Formula	Space group	System	experiment	Theory	Remark	Result
Mn3Al	Fm-3m	-	-	GGA-PBE	not the ground state	magnetic moment 0.75 μB per atom
tetragonal ZrSn$_2$HfO$_8$	I$\bar{4}$, tetragonal	-	-	SevenNet-0 (machine-learned potential)	without LO-TO splitting	highest zone-center phonon 690 cm⁻¹
orthorhombic TaW$_3$Si$_3$Ge	Pmm2, orthorhombic	-2.4% (100) biaxial strain	-	DFT-LDA	-	density of states within about 0.2 eV of the Fermi level 0.559 states/eV per atom
monoclinic In$_3$AlB$_2$N$_6$	Cm, monoclinic	-	-	SCAN	-	theoretical smallest direct gap 0.966 eV
rhombohedral Al$_2$PAs	R3m, rhombohedral	pressurized to 3 GPa	-	GW (G0W0@PBE)	-	theoretical band gap 1.99 eV
tetragonal Cs$_2$PbCdCl$_6$	P4/mmm, tetragonal	+0.5% (001) biaxial strain	-	WC	-	theoretical smallest direct gap 2.372 eV
monoclinic HgMnTe$_2$	Cm, monoclinic	constrained to the CdMnTe$_2$ lattice	-	WC	-	largest spin moment on one atom 3.987 μB
rhombohedral RbO$_3$Cl	R3m, rhombohedral	-	density 3.19 g/cm³ (hexagonal), a = 6.092, c = 8.173 Å (KBrO3 type)	GGA-PBE	-	density 2.867 g/cm³; mean distance to the nearest neighbour 1.821 Å; lattice constant a 6.068 Å; lattice constant c 9.205 Å; mean distance from the Cl site to its 3 nearest neighbours 1.511 Å
fluorite-type PtAl2	Fm-3m	-	-	GGA-PBE	-	lowest optical phonon at the zone centre (negative if imaginary) 229.3 cm⁻¹
Cs2NaBiF6	P4/mmm, tetragonal	-	-	GGA-PBEsol	without LO-TO splitting	highest zone-center phonon 421 cm⁻¹
monoclinic Ge$_3$SiO$_8$	P2, monoclinic	uniaxially strained by +3% along [100]	-	GGA-PBE	-	volume 9.2 Å³ per atom
NbSi5C3Ge3	P3m1	+3.6% biaxial strain in the (0001) plane	-	GGA-PBE	-	density of states within about 0.4 eV of the Fermi level 0.275 states/eV per atom; energy relative to the unstrained cell 16.95 meV/atom; mean in-plane stress, positive in tension 5.166 GPa
VCr2O6	P42/mnm	-	-	GGA-PBEsol	-	volume 9.4 Å³ per atom
MnGa4	Im-3m	+3% uniaxial strain along [111]	-	rSCAN	-	volume 17.5 Å³ per atom
orthorhombic FePd$_2$Pt	Fmmm, orthorhombic	antiferromagnetic order between adjacent (001) planes	-	r²SCAN	-	density of states within about 0.4 eV of the Fermi level 0.800 states/eV per atom; largest spin moment on one atom 3.487 μB
cubic trivanadium silicide	-	-0.5% (111) biaxial strain	-	GGA-PBEsol	-	lowest optical phonon at the zone centre (negative if imaginary) 105.4 cm⁻¹
orthorhombic PtNiGe$_2$	Pmc2$_1$, orthorhombic	-	-	RPBE	doubtful: it includes the strain energy of another functional's geometry	formation energy -0.21 eV per atom
tetragonal AlHf$_2$VO$_8$	I$\bar{4}$, tetragonal	+1.2% (001) biaxial strain	-	GGA-PBE	-	volume 10.7 Å³ per atom
tetragonal HfZrSi$_2$O$_8$	I$\bar{4}$m2, tetragonal	+3% (001) biaxial strain	-	GGA-PBEsol	-	strain normal to the (001) plane -1.653 %
orthorhombic HfTa$_3$O$_8$	Pmmm, orthorhombic	constrained to the HfV$_3$O$_8$ lattice	-	GGA-PBEsol	-	theoretical band gap 0.00 eV
trigonal Zn$_2$SeTe	P3m1, trigonal	-	-	vdW-DF-C09	-	lowest optical phonon at the zone centre (negative if imaginary) 45.65 cm⁻¹
monoclinic GaAl$_5$N$_3$P$_3$	Cm, monoclinic	-0.5% (001) biaxial strain	-	GGA-PBEsol	-	lattice constant a 12.49 Å; lattice constant b 3.461 Å; lattice constant c 8.547 Å; density 3.193 g/cm³; mean distance to the nearest neighbour 2.053 Å; shortest distance from P to its first shell of neighbours 2.232 Å
HfNbO4	Pmmn	+1% biaxial strain in the (001) plane	-	PET-OMAD-S (machine-learned potential)	-	energy relative to the unstrained cell 3.716 meV/atom; mean in-plane stress, positive in tension 5.577 GPa
orthorhombic IrPtCu$_9$Al	Imm2, orthorhombic	(001) plane strained biaxially by -4.5%, remaining dimensions unchanged	-	MACE-MPA-0 (machine-learned potential)	-	energy relative to the unstrained cell 59.62 meV/atom; mean in-plane stress, positive in tension -19.32 GPa
monoclinic ZrTaSi$_4$	P2, monoclinic	-	-	r²SCAN	-	formation energy -0.47 eV per atom
SC16 GaAs	Pa-3	at 6 GPa	GaAs (zincblende, F-43m) at ambient pressure: density 5.316 g/cm³ (300 K)	r²SCAN	-	lattice constant a 6.791 Å; density 6.136 g/cm³; mean distance to the nearest neighbour 2.393 Å; shortest distance from As to its first shell of neighbours 2.393 Å; longest distance from As to its first shell of neighbours 2.444 Å; change in volume -7.214 %
hexagonal TaN (tantalum mononitride)	P6$_3$/mmc, hexagonal	-	-	r²SCAN	-	density of states within about 0.2 eV of the Fermi level 0.238 states/eV per atom
SnSiO4	C2	-	-	GGA-PBEsol	-	electron effective mass 0.63 electron masses
orthorhombic MnCoNi$_2$	Pmmm, orthorhombic	uniaxially strained by +1% along [100]	-	MEAM (force field)	-	energy relative to the unstrained cell 0.699 meV/atom; uniaxial stress, positive in tension 1.949 GPa
wurtzite indium(III) phosphide	-	-	InP (P63mc): band gap 1.42 eV (nanostructure, 300 K, photoluminescence)	GW (G0W0@PBE)	-	theoretical band gap 1.34 eV
rock-salt lead(II) telluride	Fm$\bar{3}$m, cubic	-	melting point 920 °C (NaCl type)	GGA-PBEsol	-	melting point 1141 K
ZnGeI$_6$	-	atomically thin sheet	-	PBE0@PBE	-	ionization energy 7.17 eV